Calculated properties

When Sc3Al (space group P63/mmc) is calculated with MS2, the average DOS within approximately ±0.2 eV of the Fermi level is 1.457 states/eV per atom.
When CuPt-ordered InAlP₂ is calculated with DFT (LDA), the calculated direct band gap is 1.232 eV. Measurements on Al0.5In0.5P (alloy, F-43m) find a smallest direct gap of 2.69 eV (film, 5 K).
When cubic MgGe₂TeO₆ (space group Fm3̄m, no. 225) is calculated with SevenNet-l3i5 (machine-learned potential), the atomic volume is 11.9 Å3/atom.
When hexagonal MoFeCo₂P₂ (molybdenum iron cobalt phosphide) (space group P6̄2m, no. 189) (uniaxial strain ε = +2% along [0001]) is calculated with SevenNet-0 (machine-learned potential), the strain energy E_s is 1.738 meV atom⁻¹ and the axial stress under uniaxial loading (tensile positive) is 2.467 GPa.
When rhombohedral Y₂Ni₃PCl (space group R3m, no. 160) (uniaxial strain ε = -2% along [0001]) is calculated with DFT-PBE, the average DOS within approximately ±0.2 eV of the Fermi level is 0.513 states/eV per atom, the strain energy E_s is 0.784 meV atom⁻¹ and the axial stress under uniaxial loading (tensile positive) is -0.654 GPa.
When monoclinic Ge₃Si (space group Cm, no. 8) (+1.5% (001) biaxial strain) is calculated with DFT-PBEsol, the strain energy E_s is 4.554 meV atom⁻¹ and the average in-plane stress (tensile positive) is 2.194 GPa.
We ran DFT-PBEsol on YAlO3 (space group Imma) (+1.5% uniaxial strain along [001], other dimensions held) and found that its static dielectric constant is 24.3. Experiment gives unstrained YAlO3 (Pnma) a static permittivity of 16 (298 K).
When CuScO2 (space group P63/mmc) (on the lattice of CuGaO2) is calculated with DFT-PBE, the static dielectric constant is 12.2.
We ran MACE-MPA-0 (machine-learned potential) on tetragonal Ti-W-Co compound TiWCo₆ (space group P4/mmm, no. 123) and found that its atomic volume is 11.7 Å3/atom.
When tetragonal Rb₂PbSnF₆ (rubidium lead tin fluoride) (space group P4/mmm, no. 123) is calculated with SevenNet-0 (machine-learned potential), the formation energy per atom is -2.45 eV per atom.
We ran GFN1-xTB (tight binding) on GaP (space group R-3m) and found that its incompressibility is 60 GPa. Experiment gives GaP (zincblende, F-43m) a bulk modulus of 88.2 GPa (ultrasonic).
We ran MACE-MPA-0+D3(BJ) (machine-learned potential) on orthorhombic Hf₃ZrO₈ (hafnium zirconium oxide) (space group Pmm2, no. 25) (under 4 GPa pressure) (remark: without LO-TO splitting) and found that its highest-frequency Γ mode without LO–TO splitting is 711 cm^-1.
When trigonal TiSnSe₄ (titanium tin selenide) (space group P3̄m1, no. 164) (+1% (0001) biaxial strain) is calculated with PBE+rVV10L, the average DOS within approximately ±0.2 eV of the Fermi level is 0.220 states/eV per atom.
We ran SCAN on rock-salt SiC (space group Fm-3m) and found that its average DOS within approximately ±0.2 eV of the Fermi level is 0.110 states/eV per atom and its ΔE (vs. P63mc phase) is 825.0 meV atom⁻¹.
When GaAlPAs (space group P3m1) (+1% biaxial strain in the (0001) plane, other dimensions held) is calculated with DFT (LDA), the electron effective mass m* is 0.15 m0.
We ran DFT-HSE06 on orthorhombic In₂AlN₃ (indium aluminum nitride) (space group Immm, no. 71) (with the lattice vectors of Sc₂AlN₃) and found that its calculated band gap E_g is 2.74 eV.
When In4SeS3 (space group P-3m1) (+2% biaxial strain in the (0001) plane, other dimensions held) is calculated with PET-OMAD-S+D3(BJ) (machine-learned potential), the strain energy E_s is 6.356 meV atom⁻¹ and the average in-plane stress (tensile positive) is 1.905 GPa.
We ran SCAN on cubic Mg-Ga compound MgGa₃ (space group Pm3̄m, no. 221) and found that its atomic volume is 17.4 Å3/atom.
When Sn2Si6C5Ge3 (space group P3m1) is calculated with GFN1-xTB (tight binding) (remark: without LO-TO splitting), the highest-frequency Γ mode without LO–TO splitting is 744 cm^-1.
When hexagonal Nb₂W₃C₂N₃ (space group P6̄m2, no. 187) (-1% (0001) biaxial strain) is calculated with DFT-r2SCAN, the average DOS within approximately ±0.2 eV of the Fermi level is 0.241 states/eV per atom, the strain energy E_s is 5.689 meV atom⁻¹ and the average in-plane stress (tensile positive) is -8.227 GPa.
We ran DFT-PBEsol on FeB-type TiSi (space group Pnma) (+3% uniaxial strain along [001]) and found that its average DOS within approximately ±0.2 eV of the Fermi level is 0.350 states/eV per atom.
We ran DFT-r2SCAN on rhombohedral GeSiO₄ (space group R3̄m, no. 166) and found that its calculated direct band gap is 4.676 eV.
When rhombohedral InBP₂ (space group R3m, no. 160) (with the lattice vectors of GaBP₂) is calculated with DFT-PBE (remark: without LO-TO splitting), the highest-frequency Γ mode without LO–TO splitting is 812 cm^-1.
When orthorhombic Mg₁₄SiSb (space group Amm2, no. 38) is calculated with DFT-PBE, the average DOS within approximately ±0.4 eV of the Fermi level is 0.421 states/eV per atom.
When trigonal TaSiC₂ (space group P3m1, no. 156) is calculated with SevenNet-0 (machine-learned potential), the formation energy per atom is -0.16 eV per atom.
When trigonal copper(I) gallium oxide (space group P3m1, no. 156) is calculated with DFT-PBE, the lattice parameter along the a axis is 3.245 Å, the lattice constant c is 5.507 Å, the calculated density is 5.463 g/cc and the ⟨d_NN⟩ is 1.925 Å. In the lab, CuGaO2 (R-3m) shows a density of 6.034 g/cm³ (X-ray).
We ran optB88-vdW on a 2D sheet of MoSSe and found that its calculated band gap E_g is 1.48 eV.
We ran r2SCAN+D3(BJ) on Mo2SSe3 (space group Pmn21) (-2.4% biaxial strain in the (001) plane) and found that its hole eff. mass (directional harmonic avg.) is 1.040 m0, its strain energy E_s is 18.48 meV atom⁻¹ and its average in-plane stress (tensile positive) is -6.286 GPa.
We ran MACE-MPA-0 (machine-learned potential) on tetragonal Sr₂TiNbO₆ (strontium titanium niobium oxide) (space group P4/mmm, no. 123) (under 4 GPa pressure) and found that its atomic volume is 12.7 Å3/atom.
When cubic Mn-Cu-Zn compound Mn₃CuZn₄ (space group Im3̄m, no. 229) is calculated with SevenNet-0 (machine-learned potential), the atomic volume is 13.7 Å3/atom.
We ran PET-OMAD-S (machine-learned potential) on A15 V3Si (space group Pm-3n) and found that its atomic volume is 12.5 Å3/atom. In experiments on V3Si (Pm-3n), the volume is 13.24 Å³/atom (diffraction).
We ran DFT (LDA) on Ti8C5 (space group R-3m) and found that its average DOS within approximately ±0.4 eV of the Fermi level is 0.515 states/eV per atom.